LiCoTe$_{2}$ (#166) by PBEsol (remark: without LO-TO splitting) -> highest-frequency Γ mode without LO–TO splitting 247 1/cm
O3-lithium cobaltate, at 6 GPa by PBEsol (remark: without LO-TO splitting) -> highest-frequency Γ mode without LO–TO splitting 605 1/cm; vs experiment: LiCoO2 (rhombohedral layered, R-3m) at ambient pressure: highest zone-centre phonon 595 cm⁻¹ (Raman spectroscopy)
matlockite (PbFCl) (#129) by PET-OMAD-S (machine-learned potential) (remark: without LO-TO splitting) -> highest-frequency Γ mode without LO–TO splitting 281 1/cm
rock-salt SnAs (Fm-3m), at 1.5 GPa by WC (remark: without LO-TO splitting) -> highest-frequency Γ mode without LO–TO splitting 104 1/cm
corundum-type gallia, at 6 GPa by PBEsol (remark: without LO-TO splitting) -> highest-frequency Γ mode without LO–TO splitting 697 1/cm; vs experiment: Ga2O3 (corundum, R-3c): highest zone-centre phonon 686.7 cm⁻¹ (film, Raman scattering)
γ-titanium monoaluminide (#123), at 2 GPa by LDA (remark: without LO-TO splitting) -> highest-frequency Γ mode without LO–TO splitting 326 1/cm
TiS (P63/mmc) by PET-OMAD-S (machine-learned potential) (remark: without LO-TO splitting) -> highest-frequency Γ mode without LO–TO splitting 355 1/cm
cubic zirconium monoboride by r2SCAN (remark: without LO-TO splitting) -> highest-frequency Γ mode without LO–TO splitting 423 1/cm